{"formula": "SrO2", "sg": "I4/mmm", "case": "compare: structure", "xc": "RPBE against the same structure relaxed again", "RPBE energy above the lower-energy polymorph in the attempt's report [meV/atom]": 45}
{"formula": "monoclinic Ga(NH2)F2", "sg": "Cc", "xc": "r²SCAN", "density ρ [g cm⁻³]": 3.84, "decomposition energy ΔEd (compound minus competing phases) [meV/atom]": 31, "E_coh [eV per atom]": 3.91}
{"formula": "monoclinic MgBeAsN3", "sg": "Cc", "xc": "HSE", "magnetic moment per atom [μB per atom]": 0.0}
{"formula": "tetragonal NbV2O6", "sg": "P42/mnm", "xc": "r²SCAN", "volume [Å^3/atom]": 11}
{"formula": "orthorhombic Ta4CN3", "sg": "Fmm2", "case": "(001) surface plane", "xc": "r²SCAN", "E_surf [J m-2]": 2.8}
{"formula": "orthorhombic Pt3GaSi5", "sg": "Imm2", "xc": "r²SCAN", "modulus of elasticity in shear [GPa]": 36, "modulus of elasticity [GPa]": 101}
{"formula": "trigonal Sb2Te3", "sg": "P-3c1", "xc": "HSE", "theoretical smallest direct band-gap energy Eg,dir [eV]": 0.71}
{"formula": "Cs2NbI4F2", "sg": "I4/mmm", "case": "(100) surface", "xc": "r2SCAN+rVV10", "E_surf [J m-2]": 0.2}
{"formula": "rhombohedral KZr4N5", "sg": "R-3m", "xc": "r²SCAN", "formation energy [eV per atom]": -1.7}
{"formula": "cubic RhSbSe", "sg": "P213", "case": "(100) surface plane", "xc": "r²SCAN", "ionisation energy [eV]": 5.0}
{"formula": "triclinic RbKPbSnBr2Cl4", "sg": "P-1", "case": "(-111) surface plane", "xc": "r2SCAN+rVV10", "E_surf [J m-2]": 0.2}
{"formula": "LaGeAsO6", "sg": "P312", "xc": "r²SCAN", "theoretical band gap Eg [eV]": 4.7}
{"formula": "triclinic Sr6Ni2MnMo3O18", "sg": "P-1", "xc": "r²SCAN", "density ρ [g cm⁻³]": 5.75, "decomposition energy ΔEd (compound minus competing phases) [meV/atom]": 20, "E_coh [eV per atom]": 5.62}
{"formula": "tetragonal Ba3AgCdS3F3", "sg": "P-4m2", "xc": "r²SCAN", "incompressibility [GPa]": 55}
{"formula": "cubic PaV26", "sg": "Im-3m", "xc": "r²SCAN", "formation energy [eV per atom]": 0.0}
{"formula": "triclinic Ca2Dy15I16Cl31", "sg": "P1", "xc": "HSE", "remark": "4f levels left out", "theoretical band gap including spin-orbit coupling [eV]": 1.13}
{"formula": "Ta9In3N4", "sg": "P63/mcm", "case": "(0001) surface", "xc": "r²SCAN", "vacuum work function [eV]": 4.0}
{"formula": "tetragonal ZrCo2Si2", "sg": "P4/nmm", "xc": "r²SCAN", "incompressibility [GPa]": 200}
{"formula": "orthorhombic Cs4Ta2S11", "sg": "Pca21", "xc": "r2SCAN+rVV10", "density ρ [g cm⁻³]": 4.10, "decomposition energy ΔEd (compound minus competing phases) [meV/atom]": 2, "E_coh [eV per atom]": 4.30}
{"formula": "monoclinic CaMnSiO5", "sg": "C2/c", "xc": "r²SCAN", "formation energy [eV per atom]": -2.8}
{"formula": "trigonal Ca3Ga3Ge2SbO14", "sg": "P321", "xc": "r²SCAN", "density ρ [g cm⁻³]": 4.66, "decomposition energy ΔEd (compound minus competing phases) [meV/atom]": 14, "E_coh [eV per atom]": 5.15}
{"formula": "orthorhombic Sc2SiAs", "sg": "Cmcm", "case": "(111) surface plane", "xc": "r²SCAN", "E_surf [J m-2]": 0.9}
{"formula": "perovskite NaUO3", "xc": "r²SCAN", "density ρ [g cm⁻³]": 7.29, "decomposition energy ΔEd (compound minus competing phases) [meV/atom]": -54, "E_coh [eV per atom]": 6.15, "measured": "density = 7.2 g/cm³ (orthorhombic CaTiO3 type, X-ray density, X-ray powder diffraction)"}
{"formula": "orthorhombic Li4Ra3Bi4", "sg": "Immm", "xc": "r2SCAN+rVV10", "density ρ [g cm⁻³]": 7.27, "decomposition energy ΔEd (compound minus competing phases) [meV/atom]": 6, "E_coh [eV per atom]": 2.84, "density of states at the Fermi energy [per eV per atom]": 0.11}
{"formula": "RbPb2I4Br", "sg": "C2/m", "case": "(001) surface", "xc": "r2SCAN+rVV10", "remark": "about 1.5 eV more on a face of like energy", "CBM depth below vacuum (semi-local functional) [eV]": 2.92, "ionisation potential from a semi-local functional [eV]": 5.24}
{"formula": "monoclinic MgAl2O4", "sg": "P2/c", "xc": "r²SCAN", "magnetic moment per atom [μB per atom]": 0.0}
{"formula": "vonsenite (Fe3O2(BO3))", "xc": "r2SCAN+U", "volume [Å^3/atom]": 10, "measured": "volume = 9.94 Å³/atom (diffraction)"}
{"formula": "triclinic CuZn16Sn8Si8P31", "sg": "P1", "xc": "r²SCAN", "volume [Å^3/atom]": 21}
{"formula": "orthorhombic Y3Ni2RhAs3", "sg": "Cmcm", "case": "(112) surface plane, no spin", "xc": "r²SCAN", "E_surf [J m-2]": 1.4}
{"formula": "wolframite InTaO4", "xc": "evGW0", "theoretical band gap Eg [eV]": 6.0}
{"formula": "orthorhombic Zn3Se2S", "sg": "Cmc21", "xc": "r2SCAN+rVV10", "modulus of elasticity in shear [GPa]": 31, "modulus of elasticity [GPa]": 81}
{"formula": "tetragonal Ga4SnSb2Te", "sg": "I-42m", "case": "(110) surface plane", "xc": "r²SCAN", "E_surf [J m-2]": 0.5}